- monoclinic SnCu₂S₃, (010)-oriented surface, 11.4 Å film: r²SCAN+rVV10 E_vac − E_CBM 4.81 eV
- ilmenite-type TaLiO₃, (0001)-oriented surface, 19.3 Å film: HSE06@PBE theoretical bandgap energy 6.29 eV; vs measured: bulk TaLiO3 (R3c): band gap = 4.8 eV (powder, UV-vis diffuse reflectance)
- Hf2Ti2VN5 (Imm2): DFT-r2SCAN theoretical bandgap energy 0.00 eV
- NbC (I4/mmm), Nᵢ× defect, under +1.6% of biaxial strain in the (001) plane, 32-atom cell: DFT-PBEsol DOS within ~0.4 eV of E_F 0.339 states/eV per atom
- Ag₂K₂SiGeO₆ (C2): SevenNet-l3i5 (machine-learned potential) max. Γ phonon freq. (computed cell) 959.3 cm^-1
- Sc₂YN₃ (C2/m), (010)-oriented surface, 4.9 Å film: DFT-r2SCAN surface energy per unit area 2.77 J m-2
- CuFe (P4/mmm): DFT-PBE E_form 0.15 eV atom⁻¹; vs measured: CuFe (alloy, Fm-3m): formation enthalpy = 25.99 kJ/mol (DSC heat of decomposition into Fe and Cu)
- 4H-SnS₂, isolated sheet, 3 layers: HSE06@PBE theoretical bandgap energy 2.08 eV; vs measured: bulk SnS2 (4-layer polytype, P63mc): band gap = 2.22 eV (optical absorption)
- V₂CrTiO₈ (C2/m): SevenNet-0 (machine-learned potential) K_0 81 GPa
- Sn₂Pt₃PdTi₄Si₂ (Cmm2): AM05 theoretical bandgap energy 0.77 eV
- HfSeTe (P3m1), isolated sheet, 4 layers: DFT (LDA) (remark: doubtful) vacuum work function 5.13 eV
- GeSi2N4 (I-42d), B substituting for Si, 1 in 8: SevenNet-l3i5 (machine-learned potential) substitution energy 2.18 eV
- In₃P₂Sb (P3m1), (112̄0)-oriented surface, 6.5 Å film: DFT (LDA) E_vac − E_CBM 4.69 eV
- WTi (Cmmm), (010)-oriented surface, 13.7 Å film: DFT-PBE vacuum work function 4.57 eV
- VSr₂O₄, thin (001)-oriented layer, about 13 Å thick, with Ca for the outermost Sr: DFT (LDA) magnetic moment 0.10 μB/atom
- VW3Si8 (Immm), (010) surface, 3.9 Å film: DFT-PBE mean nearest-neighbour (NN) spacing 2.501 Å, film thickness measured between the outermost atomic centers 2.500 Å, minimum interatomic distance 2.431 Å
- InScN₂ (R3̄m), (112̄0)-oriented surface, 8.1 Å film: DFT-PBEsol valence band maximum below the vacuum level 3.99 eV
- Zr₂N₂ClBr, vanadium on the Zr site (site 1 of 2) in a sheet, 1 in 8: PW91 (remark: doubtful) M_tot per cell 1 μB
- RuAl₃Sc₄ (Im3̄m): DFT-PBEsol transverse elastic wave velocity in the polycrystal 3.760 km/s, Debye temperature (elastic) 474.5 K
- NiLa₂Si₃ (P6̄m2), V_Ni× defect, 24-atom cell, from the pure elements: PET-OMat-S (machine-learned potential) defect formation energy 1.32 eV
- Cu₂LaSi₂ (I4/mmm), (100)-oriented surface, 6.2 Å film: DFT-PBEsol mean nearest-neighbour (NN) spacing 2.508 Å, film thickness measured between the outermost atomic centers 4.289 Å, minimum interatomic distance 2.343 Å
- orthorhombic Sb₂Se₃, isolated sheet, 1 layer: r²SCAN+D3(BJ) E_vac − E_CBM 4.33 eV; vs measured: Sb2Se3 (Pnma): electron affinity = 4.15 eV
- Au₂Mn (I4/mmm), (110)-oriented surface, 7.1 Å film: DFT-PBEsol vacuum work function 4.82 eV
- Ga2Al2P3As (Cm), (010) surface, 3.9 Å film: DFT-r2SCAN mean nearest-neighbour (NN) spacing 2.298 Å, film thickness measured between the outermost atomic centers 2.616 Å, minimum interatomic distance 2.276 Å